Sc2TaVO8 (I-4), (001) in-plane biaxial strain of +3%
functional: PBE0+D3(BJ)-ATM
calculated band gap: 4.7 eV

KSbO2 (R-3m)
functional: RPBE
volume: 18 Å3/atom

Cd3Ge (Fm-3m)
functional: r²SCAN
calculated band gap: 0.0 eV

Ag3CuIn8 (C222), under uniaxial strain of -2.4% in the [100] direction, other dimensions fixed
functional: r²SCAN
calculated band gap: 0.0 eV

CaZn4Cu (Cmmm)
functional: PBEsol
DOS within ~0.2 eV of E_F: 0.421 states/eV per atom

ordered In0.5Al0.5N (P3m1), (0001) in-plane biaxial strain of +1.6%
functional: PBEsol
remark: without LO-TO splitting
highest-frequency Γ mode without LO–TO splitting: 692 cm-1

BAl7N8 (P3m1)
functional: PBEsol
direction-averaged hole mass m_h (harmonic mean): 0.940 m0

ordered CsCl0.6Br0.4 (Cmmm), uniaxial strain ∥ [010]: +1%
functional: PBE0@PBE
calculated band gap: 6.8 eV

Ag
functional: CHGNet 0.3.0 (machine-learned potential)
arithmetic mean of the Voigt and Reuss shear moduli: 16.84 GPa
Young's modulus (Voigt–Reuss–Hill average): 46.96 GPa
elastic tensor component C11: 87.55 GPa
elastic tensor component C12: 66.96 GPa
elastic tensor component C44: 23.43 GPa
Poisson's ratio (Voigt–Reuss–Hill average): 0.394
lab value: shear modulus = 30 GPa (fcc), Young's modulus = 78 GPa (approximate), C11 = 124 GPa (fcc, 298 K), C12 = 89.7 GPa (fcc, single crystal, 298 K), C44 = 46 GPa (fcc, single crystal), Poisson's ratio = 0.37 (fcc, annealed)

SiO2 (I41/amd)
functional: vdW-DF
enthalpy of formation: -2.5 eV per atom
lab value: SiO2 (alpha quartz, P3121): formation enthalpy = -910.94 kJ/mol

rhombohedral Al4C3
functional: PBE0
calculated band gap: 2.9 eV
lab value: band gap = 2.0 eV (approximate value)

CsFeInF6 (Imma)
functional: r²SCAN
magnetization M: 0.0 μ_B/atom

hexagonal Laves phase HfFe2
functional: r²SCAN
magnetization M: 1.2 μ_B/atom
lab value: HfFe2 (MgCu2 type, Fd-3m): saturation moment per atom = 0.973 μB

lonsdaleite (C) (P63/mmc), (0001) in-plane biaxial strain of -2%
functional: PBEsol
relative change in the (0001) interplanar spacing: 0.068 %

Cu
functional: rVV10
volume: 12 Å3/atom
lab value: volume = 11.81 Å³/atom (diffraction)

ordered Cd0.5Hg0.5Se (P3m1), (11-20) in-plane biaxial strain of -1.5%
functional: PBE+D3
lowest zone-center optical phonon frequency (negative if imaginary): 19.81 cm-1

δ-NbN
functional: PBE+rVV10L
volume: 11 Å3/atom
lab value: volume = 10.47 Å³/atom (diffraction)

NiAg (R-3m)
functional: SevenNet-l3i5 (machine-learned potential)
elastic tensor component C44: 38.83 GPa
Poisson's ratio (Voigt–Reuss–Hill average): 0.351
isotropic aggregate V_P: 4.505 km s⁻¹
v_t (polycrystal): 2.156 km s⁻¹
elastic Debye temperature θ_D: 294.8 K

HfZr3S8 (R-3m)
functional: SevenNet-0 (machine-learned potential)
arithmetic mean of the Voigt and Reuss shear moduli: 27.71 GPa
Young's modulus (Voigt–Reuss–Hill average): 77.53 GPa
elastic tensor component C11: 162.8 GPa
elastic tensor component C12: 103.5 GPa
elastic tensor component C13: 117.0 GPa
elastic tensor component C33: 150.3 GPa

ordered ZnSe0.5Te0.5 (P3m1)
functional: PBEsol
volume: 25 Å3/atom

CdZnSeTe (R3m)
functional: MACE-MPA-0 (machine-learned potential)
volume: 30 Å3/atom

LaScO3 (P2/m)
functional: PBEsol
electron band mass: 1.28 m0

TaNb5Mo6Al4 (C2)
functional: SevenNet-l3i5 (machine-learned potential)
bulk elastic modulus: 184 GPa

ScInGaN3 (P3m1), +0.75% uniaxial strain along [1-100]
functional: revPBE
calculated E_g^dir: 0.964 eV